{"compound": "divanadium pentoxide (V2O5)", "space_group": "C2/c, #15", "system": "lattice fixed to that of Nb2O5", "method": "PBEsol+U", "calculated band gap [eV]": 2.18, "lab value": "unstrained V2O5 (Pmmn): band gap 2.3 eV"}
{"compound": "InAlO3", "space_group": "P63/mmc", "system": "-0.75% biaxial strain in the (0001) plane", "method": "HSE06@PBE", "calculated band gap [eV]": 4.09}
{"compound": "SbNbTe4", "space_group": "P-6m2", "system": "+2.4% uniaxial strain along [1-100], other dimensions held", "method": "DFT-r2SCAN", "calculated band gap [eV]": 0.00}
{"compound": "KTaO3", "space_group": "Pm-3m", "system": "+1.6% biaxial strain in the (111) plane", "method": "PBE0", "calculated band gap [eV]": 4.12, "lab value": "unstrained KTaO3 (cubic perovskite, Pm-3m): band gap 3.57 eV (electroreflectance)"}
{"compound": "Na4B2O5", "space_group": "C2/c, #15", "system": "under biaxial strain of +2% in the (100) plane, other dimensions fixed", "method": "DFT-r2SCAN", "calculated band gap [eV]": 4.07}
{"compound": "Mn3SSe2", "space_group": "C2/m, #12", "system": "(010) biaxial strain, ε = +3%", "method": "LAK", "calculated band gap [eV]": 1.46}
{"compound": "cadmium(II) telluride (CdTe)", "method": "PBE+D3", "calculated band gap [eV]": 0.65, "lab value": "band gap 1.5 eV (bulk)"}
{"compound": "RuAl2", "space_group": "I4/mmm", "method": "optB88-vdW", "calculated band gap [eV]": 0.00, "lab value": "RuAl2 (Fddd): band gap 0.3 eV (polycrystal, 95% dense, Arrhenius fit of resistivity above 500 K)"}
{"compound": "LiAg2H6", "space_group": "P321", "system": "+3% biaxial strain in the (10-10) plane", "method": "r²SCAN+D3(BJ)", "calculated band gap [eV]": 0.00}
{"compound": "Hf2Ti3N5", "space_group": "C2/m", "system": "+2% biaxial strain in the (001) plane", "method": "DFT-r2SCAN", "calculated band gap [eV]": 0.00}
{"compound": "Au-Ag-Sn compound Au2AgSn", "space_group": "P-6m2, #187", "method": "r²SCAN+rVV10", "calculated band gap [eV]": 0.00}
{"compound": "GeCSe4", "space_group": "C2/m", "system": "at 6 GPa", "method": "DFT-PBEsol", "calculated band gap [eV]": 0.00}
{"compound": "ScInSi2O7", "space_group": "C2", "method": "DFT-HSE06", "calculated band gap [eV]": 5.24}
{"compound": "Na2In2GeS6", "space_group": "Cc, #9", "system": "+2.25% axial strain in the [100] direction", "method": "HSE06@PBE", "calculated band gap [eV]": 3.19, "lab value": "unstrained Na2In2GeS6 (Cc): band gap 3.17 eV (powder, 298 K, UV-vis diffuse reflectance)"}
{"compound": "indium gallium nitride (InGaN2)", "space_group": "R-3m, #166", "method": "DFT (LDA)", "calculated band gap [eV]": 0.33, "lab value": "In0.5Ga0.5N (alloy, wurtzite, P63mc): band gap 1.75 eV (film, 295 K, optical absorption)"}
{"compound": "Nb2O2F3", "space_group": "C2/c", "system": "+1% biaxial strain in the (001) plane", "method": "DFT-PBEsol", "calculated band gap [eV]": 0.00}